Computed values

| compound | symmetry | case | functional | remark | result | lab value |
|---|---|---|---|---|---|---|
| ZrGeSi4N8 | Pm, #6 | - | vdW-DF-C09 | - | reciprocal of the direction-averaged inverse hole effective mass 1.378 mₑ | - |
| W2SSe3 | P2/m, #10 | two-dimensional (2D) nanosheet, 1 layer | PBE0@PBE | doubtful | valence band maximum below the vacuum level 5.96 eV | - |
| rocksalt AgBr | Fm-3m, #225 | (001) surface, 8.8 Å film | PBE+D3(BJ) | - | E_surf 0.34 J m⁻² | - |
| MnFe6 | C2/m, #12 | - | MEAM (force field) | without LO-TO splitting | maximum zone-center phonon frequency (no LO-TO splitting) 284 cm-1 | - |
| Cs2PdF6 | Fm-3m, #225 | (110) surface, 12.6 Å film | PBEsol | - | average nearest-neighbour interatomic distance 2.175 Å; film thickness measured between the outermost atomic centers 11.99 Å; shortest interatomic distance 1.912 Å | - |
| ThGeSe | I4/mmm | - | r2SCAN | - | a-axis lattice constant 4.062 Å; lattice parameter c 17.64 Å | - |
| CoC2N2S2 | C2/m, #12 | two-dimensional (2D) nanosheet, 2 layers | rVV10 | - | computed band-gap energy 0.00 eV | bulk CoC2N2S2 (C2/m): band gap 3.2 eV (powder, diffuse reflectance) |
| TiMoC | P3m1, #156 | point defect O_C, 25% O | rSCAN | - | electronic density of states near the Fermi level (within about 0.4 eV) 0.441 states/eV per atom | - |
| layered LiTiO2 | R-3m, #166 | (11-20) surface, 8.6 Å film | LDA | - | work function 2.97 eV | - |
| KNa4Ba | P-6m2, #187 | point defect Hf_Na (site 1 of 3), 12.5% Hf | SCAN | - | electronic density of states near the Fermi level (within about 0.4 eV) 0.914 states/eV per atom | - |
| W2Se3Te | C2/m, #12 | two-dimensional (2D) nanosheet, 1 layer | MACE-MPA-0+D3(BJ) (machine-learned potential) | - | cleaving energy 0.50 J m⁻² | - |
| perovskite RbMnF3 | Pm-3m | Fe substituting for Mn, 1 in 8 | PBEsol | - | net spin magnetisation per cell 1 μ_B; largest atomic spin magnetic moment 4.376 μ_B | - |
| FeCoNi | I4mm, #107 | - | r2SCAN | - | electronic density of states near the Fermi level (within about 0.4 eV) 0.766 states/eV per atom; spin polarisation near the Fermi level -66.56 %; largest atomic spin magnetic moment 2.875 μ_B | - |
| cubic Y2O3 | Ia-3, #206 | point defect Ti_Y (site 2 of 2), 1 in 16 | PBEsol | doubtful: it includes the strain energy of another functional's geometry | substitutional energy 2.56 eV | - |
| SnGeSi2O8 | Cmm2, #35 | - | PBEsol | - | heat of formation -2.22 eV per atom | - |
| TaW | Cmmm, #65 | - | PBE | - | electronic density of states near the Fermi level (within about 0.2 eV) 0.722 states/eV per atom; mean Fermi velocity ⟨vF⟩ 6.547 10⁵ m/s | - |
| Ga5PAs4 | I-4, #82 | - | PBE | - | a-axis lattice constant 9.005 Å; lattice parameter c 5.698 Å | - |
| TiGa3O6 | R3, #146 | - | PBEsol | - | volume per atom 10.0 A^3/atom | - |
| Zn2SnGeN4 | Pc, #7 | - | PBEsol | - | reciprocal of the direction-averaged inverse hole effective mass 0.321 mₑ | - |
| CuPt-ordered Ga2AsSb | - | point defect P_As, 1 in 7 | PBEsol | - | substitutional energy 0.00 eV | - |
| Sc6AlGa3N10 | Amm2, #38 | - | mBJ | - | me* 0.40 mₑ | - |
| W2MoS3Se3 | Cm, #8 | - | PBE+D3(BJ) | - | a-axis lattice constant 15.45 Å; lattice constant b 3.219 Å; lattice parameter c 7.294 Å; volumetric mass density 7.891 g/cm^3; average nearest-neighbour interatomic distance 2.445 Å; lattice parameter β (conventional cell) 112.5 ° | - |
| B3 AlSb | - | - | r2SCAN | - | computed band-gap energy 1.49 eV | band gap 1.6 eV (sphalerite, 298 K) |
| TiVP2S6 | C2, #5 | - | LDA | doubtful | electronic density of states near the Fermi level (within about 0.2 eV) 0.314 states/eV per atom; spin polarisation near the Fermi level -94.71 %; largest atomic spin magnetic moment 2.055 μ_B | - |
| GaAs | - | (110) thin film, about 10 Å thick, with Sb for the outermost As | PBE | - | valence band maximum below the vacuum level 4.45 eV | - |
| B20 NiSi | P213, #198 | - | LDA | - | heat of formation -0.43 eV per atom | NiSi (Pnma): formation enthalpy -21.41 kcal/mol (298 K) |
| Mg2SnSiN4 | I-4, #82 | point defect Si_Sn (q = 0), 32-atom cell | PBE | - | mean outward relaxation of the nearest neighbours around the defect -0.278 Å; maximum change in position of a host atom 0.283 Å | - |
| ZrN | I4/mmm, #139 | - | PBE | - | a-axis lattice constant 3.249 Å; lattice parameter c 4.598 Å; volumetric mass density 7.199 g/cm^3; average nearest-neighbour interatomic distance 2.298 Å; average bond length from Zr to its 6 closest atoms 2.298 Å | ZrN (Fm-3m): density 7.35 g/cm³ (theoretical full density) |
| PbSe | - | (001) thin film, about 9 Å thick, with Ge for the outermost Pb | SCAN | - | electron affinity χ 4.64 eV | - |
| alpha-Al2O3 | - | point defect V_Al (q = 0), 40-atom cell | PBEsol | - | net spin magnetisation per cell 2.999 μ_B; largest atomic spin magnetic moment 0.363 μ_B | - |
| ZrMo2O8 | P-3m1, #164 | - | r²SCAN+D3(BJ) | - | a-axis lattice constant 5.909 Å; lattice parameter c 5.695 Å; volumetric mass density 3.965 g/cm^3; average nearest-neighbour interatomic distance 1.784 Å; mean interlayer d-spacing 5.695 Å | ZrMo2O8 (phase not stated): density 3.9 g/cm³ |
| W2MoSi6 | C222 | (001) surface, 6.6 Å film | PBE | - | work function 4.37 eV | - |